Computed values

## Ti2Au2AlTl (P-4m2)
r²SCAN results
remark: doubtful
electron effective mass: 0.74 electron masses

## tetragonal GaFeLu2C (P4/mmm)
HSE06 results
calculated band gap: 0.00 eV

## tetragonal BeCa3N2O (P4/mmm)
HISS results
remark: without LO-TO splitting
highest zone-center phonon: 1295 cm⁻¹

## tetragonal AlNb2 (I4/mmm)
OFR2 results
density of states within about 0.2 eV of the Fermi level: 1.047 states/eV per atom
mean Fermi velocity: 2.757 10⁵ m/s

## tetragonal Pt4CaSrSb4 (P4mm), +1.5% isotropic strain within the (001) plane
PBEsol results
calculated band gap: 0.00 eV

## hexagonal Os2B3 (P63/mmc)
LDA results
density of states within about 0.2 eV of the Fermi level: 0.181 states/eV per atom

## monoclinic C26H12F2N2O4 (P21/c)
HSE06+D3 results
calculated smallest direct gap: 2.530 eV

## tetragonal In4AsSb3 (I-42m)
PET-OMAD-S (machine-learned potential) results
shear modulus (Hill average): 20.81 GPa
Young's modulus (Hill average): 53.87 GPa
elastic constant C11: 61.22 GPa
elastic constant C12: 34.49 GPa
elastic constant C13: 34.72 GPa
elastic constant C33: 62.67 GPa

## tetragonal Cu2PtMn (P4/mmm), P = 7.5 GPa
PBEsol+DMFT results
largest lasting moment of a d shell in the paramagnet: 3.760 μB
largest instantaneous moment of a d shell: 3.870 μB

## URh2Si2 (Fmmm)
HSE06 results
volume: 16.2 Å³ per atom
experimental value: URh2Si2 (I4/mmm): volume 16.10 Å³/atom (diffraction)

## trigonal PtSnS4 (P-3m1)
HSE06+D3 results
volume: 20.9 Å³ per atom

## tetragonal Ga4Au3NiCa2 (P-4m2)
r2SCAN+rVV10 results
density of states within about 0.2 eV of the Fermi level: 0.426 states/eV per atom

## orthorhombic AgUCsSe3 (Cmcm)
r²SCAN results
magnetic moment: 0.33 μB per atom

## Ge2S3Se, nanosheet, at the lattice parameters of Sn2S3Se
r²SCAN results
remark: doubtful
electron effective mass: 0.37 electron masses

## trigonal Sb3Al5N7P (P3m1)
PET-OMAD-S (machine-learned potential) results
volume: 13.7 Å³ per atom

## tetragonal Ba5Sb2OTe (P4/mmm)
HSE06 results
calculated band gap: 1.10 eV